Task: estimate the HSE06@PBE result for GeSi4C5 in Cm (at 12 GPa).
Answer: calculated Eg^dir 2.911 eV

Q: What does PBE give for ZrHfGe2O8 in Pm?
A: The average electron effective mass is 0.71 mₑ.

Q: What does PBEsol give for Au2NiSn in F-43m?
A: The mean atomic volume is 17 Å3/atom.

Task: estimate the r²SCAN result for SnAuNi2 in Fm-3m.
Answer: bulk modulus K 166 GPa

Task: estimate the r²SCAN result for Hg2STe in P3m1.
Answer: shear modulus (VRH average) 11.41 GPa, Hill-averaged Young's modulus 31.61 GPa, elastic stiffness constant C11 62.37 GPa, elastic stiffness constant C12 40.17 GPa, elastic stiffness constant C13 32.63 GPa and elastic stiffness constant C33 80.79 GPa

Task: estimate the PW91 result for Ti3Ta3Al2C4 in P-3m1 (+4.5% shear strain between [1-100] and [0001]).
Answer: DOS within ~0.4 eV of EF 0.316 states/eV per atom

Task: estimate the r²SCAN result for GaScMg3O6 in R3m (+2.25% shear, axes [1-100] and [0001]).
Answer: calculated bandgap 3.3 eV

Q: What does PET-OMat-S (machine-learned potential) give for Ti2AlCu in P4mm?
A: The bulk modulus K is 115 GPa.

Q: What does rigid-ion Morse (force field) give for cubic ZrBaO3 in Pm-3m?
A: The mean atomic volume is 15 Å3/atom.
Experimentally, it has a volume of 14.73 Å³/atom (diffraction).

Task: estimate the LDA result for Cu5IrWTi3 in Amm2.
Answer: formation energy from the elements -0.1 eV per atom

Task: estimate the CHGNet 0.3.0 (machine-learned potential) result for AlBP2 in Pm ([001] axis strained uniaxially by -0.5%).
Answer: ΔE vs. the undeformed cell 0.116 meV/atom and tension-positive uniaxial stress -0.449 GPa

Q: What does r²SCAN give for SnSi3CGe3 in Pmm2 (-3.6% (001) biaxial strain)?
A: The calculated bandgap is 0.0 eV.